When Zr3NiAuCuAl3 in #174 is calculated with DFT-PBEsol (remark: without LO-TO splitting), the highest phonon wavenumber at q = 0 (without LO–TO splitting) is 350 1/cm. When ordered Sn0.5Ge0.5Se0.75Te0.25 in #6 is calculated with rVV10, the average volume per atom is 28.5 Å3/atom. When PtTe2 in #227 is calculated with mBJ, the theoretical bandgap is 0.30 eV. In experiments on PtTe2 (1T monolayer, P-3m1), the band gap is 0.51 eV (monolayer, film, scanning tunneling spectroscopy). When ZrTiLiIn in P4mm is calculated with WC (remark: doubtful), the mean Fermi speed is 2.244 10⁵ m/s. When CdSnN2 in #166 is calculated with AM05, the DOS within ~0.2 eV of EF is 0.073 states/eV per atom. We ran rev-vdW-DF2 on CsRbKIrBr6 in F-43m and found that its formation enthalpy is -1.40 eV per atom. We ran DFT-PBEsol on ordered SrS0.25Se0.75 in #123 and found that its average volume per atom is 29.0 Å3/atom. When Ba2Zn2OSe2F2 in #139 is calculated with SevenNet-l3i5 (machine-learned potential), the average volume per atom is 20.0 Å3/atom.